- kesterite CZTS: DFT (PBEsol) energy of formation -0.49 eV/atom; vs experiment: formation enthalpy -468 kJ/mol (at 298 K, by reaction calorimetry from simple sulphides)
- Tl2Li2SeTe (P4mm): r2SCAN meta-GGA computed smallest direct gap 1.184 eV
- Li₈SnSiO₈ (Amm2, No. 38): HSE06 hybrid DFT volume 9.7 Å³/atom
- copper(II) chloride, 2D sheet, +2.4% in-plane uniaxial strain perpendicular to the shortest lattice vector, other dimensions fixed: HSE03 (remark: doubtful: this k-mesh is coarse for a metal) electron affinity 5.59 eV
- Pd2Ga (I4/mcm): PET-MAD-S 1.6 (machine-learned potential) (remark: without LO-TO splitting) top optical phonon 272 cm-1
- LaCdIn₂Al₄ (P4/mmm, No. 123), uniaxially strained by +3% along [110], zero transverse strain: HSE06 hybrid DFT density of states within about 0.2 eV of the Fermi level 0.308 states/eV per atom
- Zr₅NiZn₄ (P4/mmm, No. 123), +1.6% biaxial strain parallel to (001): DFT (PBEsol) (remark: doubtful: the average over energy may be far from the value at the Fermi level itself, and can even change the other way) density of states within about 0.2 eV of the Fermi level 0.760 states/eV per atom
- tantalum phosphide (I4₁md, No. 109), uniaxial [001] strain of -1%: r2SCAN meta-GGA lattice constant a 3.330 Å, lattice constant c 11.30 Å, density 11.23 g/cm³, mean distance to the nearest neighbour 2.519 Å, shortest distance from Ta to its first shell of neighbours 2.519 Å, longest distance from Ta to its first shell of neighbours 2.533 Å; vs experiment: unstrained TaP (I41md): density 11.1 g/cm³ (given as specific gravity); unstrained TaP (body-centred tetragonal, non-centrosymmetric, I41md): a = 3.32, c = 11.34 Å (single crystal, 300 K, x-ray diffraction)